Crystal; Symmetry; Case; expt.; Theory; Result
NbV2Pd9; I4/mmm; -; -; DFT-r2SCAN; net moment 0.00 μB per atom
LaNi2Au3Sb4; P2_1/m; -; -; r²SCAN+rVV10; volume 21.0 Å³ per atom
orthorhombic MgSiO3 perovskite; -; -; MgSiO3 (enstatite, Pbca): band gap 8.8 eV (300 K, normal-incidence specular reflectance); DD-r²SCANH; calculated band gap 9.97 eV
Au2VSb; P2_1/m; -; -; r²SCAN+rVV10; volume 18.9 Å³ per atom
hexagonal ZnTe; P6_3mc; -; ZnTe (P63mc): band gap 2.3 eV (nanostructure, micro-photoluminescence of single nanowires at room temperature); DFT-HSE06; "calculated least direct gap 2.35 eV; calculated band gap with spin-orbit coupling 2.03 eV"
rutile MgF2; P42/mnm; -; -; diffusion Monte Carlo on cohesion (with LDA's fixed nodes, against r²SCAN+rVV10); correction by diffusion Monte Carlo to the cohesive energy -0.08 eV per atom
Co3Ag3Sb4; Pm; no spin; -; r²SCAN+rVV10; energy of formation -0.01 eV per atom
MgSc2TaS6; Pm; -; -; r²SCAN+rVV10; "density 4.06 g/cm³; energy above competing phases 114 meV/atom; cohesive energy 5.40 eV/atom; states at Fermi level 0.22 per eV per atom"